Within DFT-r2SCAN, cubic NiAl7 [Fm-3m] is found to have an electron-phonon coupling constant λ of 0.480 and an electrons' mean free path at 300 K of 9.148 nm.
Within HSE03, orthorhombic MoWNb2S4Se4 [Pmm2] (remark: doubtful: it includes the strain energy of another functional's geometry) is found to have an energy of mixing from MoNbS2Se2 and WNbS2Se2 in the P-6m2 structure of -1.811 meV/atom.
Nb2Sn [Cmmm] was studied in DFT-HSE06, where its calculated band gap equals 0.00 eV.
Within DFT-PBEsol, V3B4 [Immm] (+2% uniaxial strain along [100]) is found to have a volume of 8.4 Å³/atom. When unstrained V3B4 (Immm) is measured, the volume is 8.62 Å³/atom (295 K, diffraction).
monoclinic FrAgCu2TeSe [Cm] (periodic 1/1 multilayer) was studied in PET-MAD-S 1.6+D3(BJ) (machine-learned potential) (remark: doubtful: it relaxed to a cell whose proportions differ from the given one's by over 8%), where its volume equals 32.8 Å³/atom.
ScInN2 [I41/amd] (at 2.5 GPa) was studied in DFT-HSE06, where its calculated band gap equals 2.55 eV.
orthorhombic WRuAg2 [Amm2] was studied in rev-vdW-DF2, where its volume equals 16.0 Å³/atom.
LaAg3Si [Cm] (on the lattice of LaAg3Ga) was studied in DFT (LDA), where its density of states within about 0.2 eV of the Fermi level equals 0.438 states/eV per atom.
Pb4HgSSe4 [R3m] was studied in DFT-HSE06, where its calculated smallest direct gap equals 1.299 eV.
tetragonal Ga2S2Te [I4_1md] was studied in PET-OMAD-S (machine-learned potential), where its bulk modulus equals 28 GPa.
AuPt2Zn [I-4m2] was studied in MACE-MPA-0 (machine-learned potential), where its bulk modulus equals 165 GPa.
tetragonal CaSeO4 [I-4] was studied in MACE-MPA-0 (machine-learned potential) (remark: doubtful: it relaxed to a cell whose proportions differ from the given one's by over 8%), where its volume equals 24.2 Å³/atom.
monoclinic CGeSi [C2/m] was studied in PET-OMat-S (machine-learned potential), where its volume equals 14.6 Å³/atom.
Within r2SCAN+rVV10, Ti4GeSi [I422] is found to have a density of states within about 0.2 eV of the Fermi level of 0.445 states/eV per atom.
Within SevenNet-0 (machine-learned potential), hexagonal Zr2MoC [P-6m2] is found to have a lowest optical phonon at the zone centre (negative if imaginary) of 29.81 cm⁻¹.
Within MACE-MPA-0 (machine-learned potential), hexagonal In2Sb [P6_3/mmc] (with the lattice vectors of In2Bi) is found to have a lowest optical phonon at the zone centre (negative if imaginary) of -27.94 cm⁻¹.
Within DFT-PBEsol, tetragonal ordered Mg0.5Zn0.5O [P-4m2] is found to have a shear modulus (Hill average) of 42.30 GPa, a Young's modulus (Hill average) of 114.7 GPa, a highest zone-centre vibration of the computed cell of 536.5 cm⁻¹, an energy of mixing from ZnO and MgO in the F-43m structure of -13.90 meV/atom, a Poisson's ratio (Hill average) of 0.356 and a longitudinal speed of sound in a polycrystal of 6.657 km/s.
WC-type MoC (under biaxial strain of +3% in the (10-10) plane) was studied in DFT (LDA), where its volume equals 10.5 Å³/atom.
Within DFT (LDA), AgAlO2 [Pna21] (remark: doubtful: it includes the strain energy of another functional's geometry) is found to have a formation energy of -2.05 eV/atom.
Within SevenNet-0 (machine-learned potential), cubic MnIr7 [Fm-3m] (remark: not the ground state; without LO-TO splitting) is found to have a highest zone-center phonon of 156 cm-1.
Within PBEsol+DMFT, Zr2VN [Immm] is found to have a largest lasting moment of a d shell in the paramagnet of 0.542 μB, a largest instantaneous moment of a d shell of 1.920 μB and a mass enhancement of the quasiparticles of 1.380.
Within DFT-PBEsol, monoclinic Mg6SSe2Te3 [Pm] is found to have a formation energy of -1.03 eV/atom.
Within DFT-PBEsol, monoclinic Mg4HgZnO6 [C2/m] is found to have a volume of 10.3 Å³/atom.
Within DFT (LDA), B2 RuAl [Pm-3m] (under biaxial strain of +1% in the (110) plane) is found to have a volume of 13.1 Å³/atom. When unstrained RuAl (Pm-3m) is measured, the volume is 13.39 Å³/atom (diffraction).
BeHg3Te4 [P3m1] was studied in DFT-r2SCAN, where its lowest optical phonon at the zone centre (negative if imaginary) equals 14.92 cm⁻¹.
rhombohedral Ba2LaTaO6 [R-3] (-3% equibiaxial strain in (0001), other strain components zero) was studied in r2SCAN+D3(BJ)-ATM, where its static dielectric constant equals 38.4. When unstrained Ba2LaTaO6 (phase not stated) is measured, the static permittivity is 37.1 (ceramic, microwave frequency).
Within PET-OMAD-S (machine-learned potential), tetragonal LaAgSi [I4_1md] is found to have a lowest optical phonon at the zone centre (negative if imaginary) of 75.84 cm⁻¹.
tetragonal Ta3Cu [P4/mmm] was studied in DFT-r2SCAN, where its density of states within about 0.2 eV of the Fermi level equals 0.891 states/eV per atom and its mean Fermi velocity equals 3.647 10⁵ m/s.
Within DFT-r2SCAN, hexagonal Sc3Ag2Zn3 [P-62m] is found to have a density of 5.988 g/cm³, a mean distance to the nearest neighbour of 2.749 Å and a mean distance from the Ag site to its 9 nearest neighbours of 2.795 Å.
Al5Sb3Se3 [Pmm2] was studied in DFT (LDA), where its volume equals 27.4 Å³/atom.
monoclinic ordered As2Se1.5Te1.5 [Cm] (under biaxial strain of -3% in the (100) plane) was studied in HSE06+D3(BJ), where its calculated smallest direct gap equals 0.871 eV.
Mg4ZnS3Se2 [R3m] was studied in DFT-PBEsol, where its formation energy equals -1.22 eV/atom.